rock-salt BaS (space group Fm-3m), +2% biaxial strain in the (001) plane by GW (G0W0 from PBE) → computed smallest direct gap 3.676 eV; vs lab value: unstrained BaS (NaCl structure, Fm-3m): smallest direct gap 3.94 eV (2 K, at X)
TaW2Mo intermetallic (space group #216) by r2SCAN → electron-phonon coupling constant λ 0.206, electrons' mean free path at 300 K 20.97 nm
AuCu3-type lanthanum tristannide by PET-OMAD-S (machine-learned potential) → bulk modulus 58 GPa; vs lab value: bulk modulus 51.5 GPa (295 K, from elastic constants of the neutron phonon dispersion)
Ni3Ti2S2 (nickel titanium sulfide) (space group #166) by RPBE → density of states within about 0.2 eV of the Fermi level 0.907 states/eV per atom
ordered Mg0.25Zn0.75O (space group #8) by PBE → formation energy -1.72 eV per atom
InP (indium phosphide), -0.75% isotropic strain within the (001) plane by GFN1-xTB (tight binding) → volume 26.5 Å³ per atom; vs lab value: unstrained InP (F-43m): volume 25.03 Å³/atom (diffraction)
Y2C (diyttrium carbide) (space group #166), uniaxial strain ε = -3% along [0001] by PBEsol → resistivity times mean free path, ρλ (in the basal plane) 14.61 10⁻¹⁶ Ω m², energy relative to the unstrained cell 6.555 meV/atom, uniaxial stress, positive in tension -3.176 GPa
cubic lithium iodide, P = 0.5 GPa by GW (G0W0 from PBE) → computed smallest direct gap 6.042 eV; vs lab value: LiI (rock salt, Fm-3m) at ambient pressure: band gap 6.1 eV (mostly low-temperature values)